When HgAl4As4Se (R3m) is calculated with r2SCAN meta-GGA, the V/N is 23.9 Å³/atom.

When ScPt2Zn2Ga2 (R-3m) is calculated with PET-MAD-S 1.6 (machine-learned potential), the V/N is 16.3 Å³/atom.

We ran MS1 on Sn2FeMn (Fm-3m, cubic) and found that its V/N is 18.6 Å³/atom.

We ran AM05 on SnAg2SSe2 (Cmc21, orthorhombic) and found that its V/N is 26.6 Å³/atom.

When diiron carbide (Fe2C) (I4/mcm, tetragonal) is calculated with r²SCAN+rVV10, the V/N is 8.8 Å³/atom.

We ran DFT (PBEsol) on CaTiNiAs2 (I-4m2) and found that its V/N is 18.3 Å³/atom.

When ZrNi2Si2 (I4/mmm) (-1.2% biaxial strain in the (001) plane) is calculated with DFT-LDA, the V/N is 13.0 Å³/atom. As measured, unstrained ZrNi2Si2 (I4/mmm) has a volume of 13.61 Å³/atom (diffraction).

When Zn2CdMgTeSe3 (Cm, monoclinic) is calculated with r2SCAN meta-GGA, the V/N is 26.5 Å³/atom.